r2SCAN meta-GGA gives CsVN2 (Fd-3m) a magnetization M of 0.00 μB/atom. r2SCAN meta-GGA predicts that F5Hg3RhSe2 (No. 8) has a magnetization M of 0.00 μB/atom. HSE06 hybrid DFT gives AlTeBr (Pca21) a computed band gap of 3.83 eV. linear response in r2SCAN predicts that Al2CdMgZr6 (No. 65) has a λ of 0.57. r2SCAN meta-GGA gives Cs2F6InNa (No. 225) a mean atomic volume of 17.5 Å³ per atom. As measured, Cs2F6InNa (Fm-3m) has a volume of 17.65 Å³/atom (diffraction). r2SCAN meta-GGA gives Ca2BN2 (I4/mmm) a mass per unit volume of 2.87 g/cm^3, an energy of cohesion of 5.12 eV atom⁻¹ and a density of states at the Fermi level of 0.214 per eV per atom. r2SCAN, for one domain at 0 K predicts that KLi2NbS4 (No. 121) has a magnitude of the longitudinal piezoelectric coefficient d_33 along c of 0.0 pC/N. HSE06 hybrid DFT predicts that Cs3Ge4Na (No. 63) has a computed band gap of 1.48 eV.